Calculated properties

DFT (PBEsol) predicts that TiP-type zirconium monoarsenide has a mass density of 6.95 g cm⁻³ and a Fermi-level density of states of 0.31 per eV per atom.

a symmetry test for piezoelectricity predicts that BaMgH4 (space group Cmcm) has an absolute value of the piezoelectric charge constant d33 along the c axis of 0.0 pC/N, a max. k_t² of 0.0 %, a maximum longitudinal piezoelectric strain coefficient of 0.0 pC/N, a maximum longitudinal piezoelectric stress coefficient of 0.00 C/m², a maximum e31,f of 0.00 C/m² and a g33,max of 0 mV m/N.

r2SCAN meta-GGA gives CsCo₂TaSe₆ (space group P3̄1m) a formation energy from the elements of -0.71 eV atom⁻¹.

r2SCAN meta-GGA predicts that chalcopyrite copper gallium sulfide has a mass density of 4.41 g cm⁻³, an energy relative to competing phases of -68 meV/atom and an energy of cohesion of 3.87 eV atom⁻¹. As measured, CuGaS2 (I-42d) has a density of 4.2 g/cm³ (gallite).

r2SCAN meta-GGA predicts that PbPtO₂ (space group Imma) has a formation energy from the elements of -0.91 eV atom⁻¹.

r2SCAN meta-GGA predicts that Ti9In3H2 (space group R-3m) has a net spin moment of 0.04 μ_B/atom.

r2SCAN meta-GGA predicts that Ir₃Pb₇ (space group Im3̄m) has a calculated bandgap energy of 0.00 eV.

HSE06 hybrid DFT gives NaBiTi₂O₆ (sodium bismuth titanate) (space group P4mm) a calculated direct band gap of 3.91 eV. As measured, Bi0.5Na0.5TiO3 (rhombohedral perovskite, R3c) has a band gap of 3.07 eV (powder, UV-vis absorption).

r2SCAN, averaged at 300 K predicts that erniggliite (Tl₂SnAs₂S₆) has an average hole effective mass of 1.40 m_e.

r2SCAN meta-GGA gives Li₄BaN₂ (space group Pmmm) a formation energy from the elements of -0.47 eV atom⁻¹.

r2SCAN meta-GGA gives Li₂PtP (space group R3m) (wavelength: 633, thickness: 10) a smallest eigenvalue of the plasma frequency tensor of 1.37 eV, a reflectance R at λ = 633 nm of 56 %, a −ε′/ε″ (633 nm) of 0.79, a CIE 1976 lightness (L*) of 75, an a* (CIE 1976 L*a*b*) of 3 and a yellowness (b*) of 13.

r2SCAN meta-GGA predicts that TiSi₁₇N₂₄ (space group Pm) has a net spin moment of 0.00 μ_B/atom.

HSE06 hybrid DFT predicts that PdP₂O₆ (space group Pmna) has a calculated bandgap energy of 3.97 eV.

r2SCAN meta-GGA predicts that NbPdAu2 (space group Pmmn) has a mass density of 14.76 g cm⁻³, an energy relative to competing phases of 37 meV/atom, an energy of cohesion of 4.54 eV atom⁻¹ and a Fermi-level density of states of 0.66 per eV per atom.

r2SCAN, of the electrons alone, at long wavelengths gives B1 lead selenide an optical birefringence of 0.000 and a refractive index of 4.194. Experiment gives PbSe (Fm-3m) a refractive index of 4.6 (at 3000 nm).

r2SCAN meta-GGA predicts that 3R-AgScO₂ has a net spin moment of 0.00 μ_B/atom.

r2SCAN+rVV10 predicts that Sr₈Cu₃In₄N₅ (space group Immm) has a ratio of the two largest principal plasma energies (smaller/larger) of 0.16.

r2SCAN+rVV10 gives Cs2Sb2B2O7 (space group P-3m1) a mass density of 5.11 g cm⁻³, an energy relative to competing phases of 35 meV/atom and an energy of cohesion of 5.11 eV atom⁻¹.

r2SCAN+rVV10 gives ZnGe₄S₅ (space group P3m1) a mass density of 4.20 g cm⁻³, an energy relative to competing phases of 102 meV/atom and an energy of cohesion of 3.66 eV atom⁻¹.

r2SCAN meta-GGA predicts that Cs₂NaAuS₂ (space group C2/m) has a formation energy from the elements of -1.03 eV atom⁻¹.

r2SCAN+D4 predicts that As₂SeS₂ (space group P2₁) has a formation energy from the elements of -0.16 eV atom⁻¹.

r2SCAN meta-GGA gives ordered Mg₀.₁₂₅Cd₀.₆₂₅Zn₀.₂₅ (space group Amm2) a V/N of 19.6 Å^3/atom.

r2SCAN meta-GGA predicts that BiSb₂O₄I (space group P4/mmm) has a V/N of 18.1 Å^3/atom.

r2SCAN meta-GGA predicts that cubic perovskite potassium tantalate (remark: without LO-TO splitting) has an ω_max(Γ) of 530 cm^-1. In experiments on it, the highest zone-centre phonon is 838 cm⁻¹ (cubic perovskite, 295 K, infrared reflectance).